DFT results

Within r2SCAN, YInW2N6 (space group C2/c) is found to have a density of 7.49 g/cm3, a formation energy ΔEcp relative to the most competing phases of 47 meV/atom and a cohesive energy of the solid of 5.84 eV/atom.

Within r2SCAN, MnGa intermetallic (space group P21) is found to have a density of 6.95 g/cm3, a formation energy ΔEcp relative to the most competing phases of 103 meV/atom, a cohesive energy of the solid of 3.17 eV/atom and a DOS at the Fermi level of 0.54 per eV per atom.

the yttrium vanadium oxide YVO4 (space group P4/nbm) was studied in r2SCAN, where its mean atomic volume equals 11.7 A^3/atom. In the lab, YVO4 (I41/amd) shows a volume of 13.28 Å³/atom (diffraction).

BaFeO2 (space group P3121) (u: 4.9, double counting: following, bands: pbesol, kelvin: 600) was studied in PBEsol+DMFT at 600 K with U = 4.9 eV, paramagnetic, where its energy gap from paramagnetic DMFT equals 0.8 eV, its largest dynamically screened local magnetic moment along a single axis in the paramagnetic phase (DMFT) equals 3.72 μ_B and its largest equal-time local moment along one axis in DMFT equals 3.76 μ_B.

Within r2SCAN+rVV10, the nickel palladium antimonide Ni3PdSb3 (space group R-3m) is found to have a largest local moment of 0.75 μ_B and a spin polarization ratio at the Fermi energy (absolute value) of 16 %.

Mg3SbP (space group R3c) was studied in diffusion Monte Carlo on cohesion (with LDA's fixed nodes), where its diffusion Monte Carlo cohesive energy equals 2.71 eV/atom.

the vanadium selenide V2Se9 (space group C2/c) was studied in r2SCAN+rVV10, where its largest local moment equals 1.03 μ_B, its spontaneous magnetization equals 0.00 T and its lowest energy among non-FM spin configurations, referenced to FM equals -135 meV per magnetic atom.

Within r2SCAN+rVV10, Mn12As3PTe6 (space group Cm) is found to have a magnetization M of 0.00 μB per atom.

Within r2SCAN, Au3IrOF4 (space group P-1) is found to have a magnetization M of 0.01 μB per atom.

IrAsS3 (space group Cc) was studied in r2SCAN+rVV10, where its ΔEf equals -0.29 eV/atom.

Within r2SCAN+rVV10, the (01-18) surface of NO2 (space group R-3) (remark: perhaps lowered by a distortion) is found to have a surface formation energy of 0.07 J/m2.

Within r2SCAN+U, BaMo2O4 (space group Fd-3m) is found to have a magnetization M of 0.00 μB per atom.

Within r2SCAN+U, the molybdenum technetium oxide Mo2TcO8 (space group C2/m) is found to have a mean atomic volume of 14.4 A^3/atom.

Bi2Cu2O5 (space group C2/c) was studied in r2SCAN+rVV10, where its calculated band gap equals 0.85 eV.

MgSnO (space group P4/mmm) was studied in r2SCAN+rVV10, where its magnetization M equals 0.00 μB per atom.

Within diffusion Monte Carlo on cohesion (with LDA's fixed nodes, against r2SCAN+rVV10), NaSbF6 (space group R-3) is found to have a ΔE_coh (DMC − DFT) of 0.04 eV/atom.

MoCrGa8 (space group Pm-3m) was studied in r2SCAN (remark: the magnetic order is undecided), where its largest local moment equals 0.44 μ_B, its spontaneous magnetization equals 0.00 T, its spin polarization ratio at the Fermi energy (absolute value) equals 0.00 % and its lowest energy among non-FM spin configurations, referenced to FM equals -3 meV per magnetic atom.

Within r2SCAN, Zn2SiO4-III (space group Pnma) is found to have a magnetization M of 0.00 μB per atom.

Zr7B8N3 (space group R3m) was studied in r2SCAN, where its ΔEf equals -1.34 eV/atom.

Within r2SCAN, MgSiO3 (space group P21) is found to have a shear modulus G of 35 GPa and a Young's modulus E of 88 GPa. When MgSiO3 (perovskite (GdFeO3 type), Pnma) is measured, the shear modulus is 184.2 GPa (Hill average). When MgSiO3 (phase not stated) is measured, the Young's modulus is 90 GPa (ceramic).

MnFePd2 intermetallic (space group P4/mmm) (double counting: fixed, bands: pbesol, kelvin: 600) was studied in PBEsol+DMFT at 600 K with a fixed double counting, paramagnetic, where its energy gap from paramagnetic DMFT equals 0.0 eV, its largest dynamically screened local magnetic moment along a single axis in the paramagnetic phase (DMFT) equals 3.92 μ_B and its largest equal-time local moment along one axis in DMFT equals 4.02 μ_B.

TaCo2As3 (space group Pnma) was studied in r2SCAN+rVV10, where its largest local moment equals 1.61 μ_B, its spontaneous magnetization equals 0.31 T, its spin polarization ratio at the Fermi energy (absolute value) equals 44 % and its lowest energy among non-FM spin configurations, referenced to FM equals 14 meV per magnetic atom.

the barium yttrium tungsten telluride BaY2WTe6 (space group Pm) was studied in r2SCAN, where its magnetization M equals 0.00 μB per atom.

Within r2SCAN, Ir2FeGa intermetallic (space group Cmcm) is found to have a maximum spin polarization of the current over all directions of 44 %, a largest altermagnetic splitting between spin-up and spin-down bands of 0.93 eV, an avg. altermagnetic splitting ΔE_avg of 0.065 eV and an energy of the lowest non-altermagnetic order relative to the lowest altermagnetic order of 23.9 meV per magnetic atom.

Within r2SCAN, CdPo (space group Pnnm) is found to have a shear modulus G of 10 GPa and a Young's modulus E of 25 GPa.

Within r2SCAN+U, the barium lead chromium oxide BaPbCr2O5 (space group Pnma) is found to have a mean atomic volume of 13.0 A^3/atom.

Within r2SCAN+rVV10, NiAgZnBi2 intermetallic (space group P1) is found to have a density of 9.88 g/cm3, a formation energy ΔEcp relative to the most competing phases of 75 meV/atom, a cohesive energy of the solid of 3.00 eV/atom and a DOS at the Fermi level of 0.38 per eV per atom.

Within r2SCAN, Cu17Sn16 intermetallic (space group P-6m2) is found to have a mean atomic volume of 18.3 A^3/atom.

Within r2SCAN, a (02-21) slab of lanthanum copper rhenium oxide LaCuRe2O6 (space group R32) (remark: may be polar) is found to have a surface formation energy of 1.11 J/m2.

the rhodium vanadium oxide RhVO4 (space group Pnc2) was studied in SCAN, where its density equals 6.04 g/cm3.

Within PBEsol, the (10-11) surface of Y2Fe3Ru (space group R-3m) is found to have a surface formation energy of 1.94 J/m2.

Within r2SCAN, La2ZrTi4N8 (space group I4/mmm) is found to have a mean atomic volume of 12.6 A^3/atom.